zeta-vanadium pentoxide by r2SCAN+rVV10 → average volume per atom 12 Å³/atom; vs experiment: V2O5 (Pmmn): volume = 12.91 Å³/atom (diffraction)
Ti-V-W-Ag compound Ti₂V₁₀W₃Ag₅ (P4/mmm) by PBEsol → average volume per atom 15 Å³/atom
Ni9Pt (P2/m) by r2SCAN → average volume per atom 11 Å³/atom
Sc-Rh-In compound ScRh₂In (Fm3̄m) by r2SCAN → average volume per atom 16 Å³/atom
Ho₂Hf₂O₇ pyrochlore by r2SCAN → average volume per atom 13 Å³/atom
K₂Hf₄Sb₄ON (P4/mmm) by r2SCAN → average volume per atom 26 Å³/atom
PaVO5 (Pba2) by r2SCAN → average volume per atom 14 Å³/atom
Ti₃TeS₄ (R3̄m) by r2SCAN → average volume per atom 20 Å³/atom
hafnium zirconium aluminum carbide Hf₂ZrAlC₂ (P6₃/mmc) by r2SCAN → average volume per atom 16 Å³/atom
Ge₂SbTe₄ (R3̄m) by r2SCAN+rVV10 → average volume per atom 29 Å³/atom
Th3Pt4 (R-3) by r2SCAN → average volume per atom 23 Å³/atom
tungsten rhenium silicide W₅ReSi₁₂ (P2/m) by r2SCAN → average volume per atom 13 Å³/atom
strontium aluminum nitride Sr₃AlN₃ (P2₁/c) by r2SCAN+rVV10 → average volume per atom 17 Å³/atom
palladium platinum tin sulfide PdPt₃Sn₄S₄ (P1) by r2SCAN+rVV10 → average volume per atom 19 Å³/atom
barium europium nickel oxide Ba₁₅EuNi₁₆O₃₂ (Pm) by HSEsol → average volume per atom 16 Å³/atom
Nb2Ga2GeSi (Amm2) by r2SCAN → average volume per atom 16 Å³/atom
mercury scandium nitride HgSc₇N₇ (P4/mmm) by r2SCAN → average volume per atom 13 Å³/atom
Mg6VMn3Fe5H30 (P1) by r2SCAN → average volume per atom 7 Å³/atom
Pr5Pt2Bi (I4/mcm) by r2SCAN → average volume per atom 30 Å³/atom
LiTiPd (P4/nmm) by BEEF-vdW → average volume per atom 16 Å³/atom
hafnium nickel arsenide HfNiAs (R3m) by r2SCAN → average volume per atom 16 Å³/atom
zirconium tantalum gallium carbide ZrTa₂Ga₂C₂ (P6₃/mmc) by r2SCAN → average volume per atom 15 Å³/atom
GaB₃As₄ (I4̄2m) by r2SCAN+rVV10 → average volume per atom 16 Å³/atom
ordered Ga₀.₅Al₁.₅O₃ (Pmma) by HSE06 → average volume per atom 10 Å³/atom
praseodymium aluminum vanadium oxide Pr₃Al₃V₂O₁₂ (Ia3̄d) by r2SCAN → average volume per atom 12 Å³/atom
rhodium platinum germanide RhPt₆Ge (Amm2) by r2SCAN → average volume per atom 16 Å³/atom
Sr₃GeSe (Pnma) by r2SCAN → average volume per atom 36 Å³/atom
tantalum gallium carbide Ta₄Ga₂C (Pbam) by r2SCAN → average volume per atom 16 Å³/atom
Ca₁₀Sb₂Te₇ (I4̄m2) by r2SCAN+rVV10 → average volume per atom 32 Å³/atom
W₂₇C₂₆O (P6̄m2), NSP calculation by r2SCAN → average volume per atom 10 Å³/atom
lead(II) oxide (P4/ncc) by HSE06+D3 → average volume per atom 22 Å³/atom; vs experiment: PbO (P4/nmm): volume = 19.83 Å³/atom (295 K, diffraction)
half-Heusler titanium cobalt antimonide by PBEsol → average volume per atom 16 Å³/atom